Calculated properties

Formula & Symmetry & Functional & Remark & Formation energy [eV per atom] & experimental value \\
\hline
NiAl$_7$ & I4/mmm & MACE-MPA-0 (machine-learned potential) & - & -0.10 & - \\
InSb (indium monoantimonide) & C2/m & DFT-HSE06 & doubtful: it includes the strain energy of another functional's geometry & 0.11 & InSb (zincblende, F-43m): formation enthalpy -30.5 kJ/mol (300 K) \\
NbMoSi & Pnma & DFT-r2SCAN & - & -0.53 & - \\
Ir$_2$Rh$_3$Pt$_2$ & C2/m & DFT-PBEsol & - & 0.00 & - \\
In3Al2N2As3 & Imm2 & PET-MAD-S 1.6+D3(BJ) (machine-learned potential) & - & -0.31 & - \\
Mg$_3$HfTi$_2$Pt$_6$ & Cmmm & MACE-MPA-0 (machine-learned potential) & doubtful: it relaxed to a cell whose proportions differ from the given one's by over 8% & -0.92 & - \\
Ni6In2Sn4BiSb & P1 & DFT-r2SCAN & - & -0.14 & - \\
ZnPbF$_6$ & P$\bar{3}$ & DFT-r2SCAN & doubtful: it includes the strain energy of another functional's geometry & -2.18 & - \\
Mo$_2$FePt$_9$ & P4/mmm & r²SCAN+rVV10 & doubtful: it includes the strain energy of another functional's geometry & -0.21 & - \\
Ce$_2$O$_2$Cl$_5$ & Cmmm & DFT-HSE06 & doubtful: it includes the strain energy of another functional's geometry & -2.25 & - \\
BiTeF & P3m1 & r²SCAN+D3(BJ) & - & -1.24 & - \\
Ti$_3$As & Pm$\bar{3}$n & rSCAN & doubtful: it includes the strain energy of another functional's geometry & -0.56 & - \\
Cs3Na3As2 & P3m1 & SCAN & doubtful: it includes the strain energy of another functional's geometry & -0.42 & - \\
RbKNaAuF$_6$ & F$\bar{4}$3m & SOGGA & - & -2.00 & - \\
HfPd$_3$ & Pm$\bar{3}$m & TM & - & -0.85 & HfPd3 (P63/mmc): formation enthalpy -354 kJ/mol (powder, direct synthesis calorimetry) \\
Hf2GeAs3 & P-4m2 & DFT-r2SCAN & - & -0.79 & - \\
Ni$_3$Tl$_2$SeS & R3m & MACE-MPA-0 (machine-learned potential) & - & -0.25 & - \\
UNiP$_2$ & P4/nmm & AM05 & doubtful: it includes the strain energy of another functional's geometry & -0.83 & - \\
MgTiF6 & R-3 & RPA@r²SCAN & doubtful: it includes the strain energy of another functional's geometry & -3.60 & - \\
Au2CuZrTe4 & I-42m & PET-MAD-S 1.6 (machine-learned potential) & - & -0.27 & - \\
CrAu$_2$ & I4/mmm & MACE-MPA-0 (machine-learned potential) & - & 0.07 & - \\
ScGeSbTe$_4$ & R3m & r²SCAN+rVV10 & - & -0.55 & - \\
PdPt$_2$NiGe$_2$ & P3m1 & DFT-PBEsol & - & -0.40 & - \\
Li$_5$PSe & P4/mmm & DFT-PBEsol & - & -0.90 & - \\